Simulation summary

When Co2FeGe (Fm-3m) is measured, the saturation moment per atom is 1.39 μB (at 4.2 or 5 K). With HSE06, we obtain for Co2FeGe (P4/mmm) a net magnetic moment μ of 1.5 μB per atom.
Calculations on LaCo2Ga2B (P4/mmm) (+3.38% shear strain between [100] and [001]) with PBEsol yield a net magnetic moment μ of 0.2 μB per atom.
With rSCAN, we obtain for FeRuTiSc (F-43m) (remark: doubtful) a net magnetic moment μ of 0.2 μB per atom.
With MS1, we obtain for CrNb3C4 (Pm-3m) (biaxially strained by -2% in the (001) plane) a net magnetic moment μ of 0.3 μB per atom.
With LDA, we obtain for RhMn2B2 (Cmmm) a net magnetic moment μ of 1.0 μB per atom.
Experiment gives Fe0.5Ni0.5 (alloy, Fm-3m) a saturation moment per atom of 1.65 μB (magnetisation). Calculations on FeNi (C2/m) with LDA yield a net magnetic moment μ of 1.5 μB per atom.
With LDA, we obtain for RhFe2Mo (I4/mmm) a net magnetic moment μ of 0.0 μB per atom.
Calculations on FeSn2 (P4/mmm) with r2SCAN yield a net magnetic moment μ of 0.7 μB per atom.
Calculations on iron diboride (P6/mmm) with LDA yield a net magnetic moment μ of 0.0 μB per atom.
With HSE06, we obtain for CaOsRuO6 (P312) (remark: doubtful) a net magnetic moment μ of 0.0 μB per atom.
With PBEsol, we obtain for infinite-layer NiLaO2 (-3% biaxial (100) strain at constant perpendicular cell length) a net magnetic moment μ of 0.0 μB per atom.
Calculations on ZnMnCl2 (C2/m) with HISS yield a net magnetic moment μ of 0.0 μB per atom.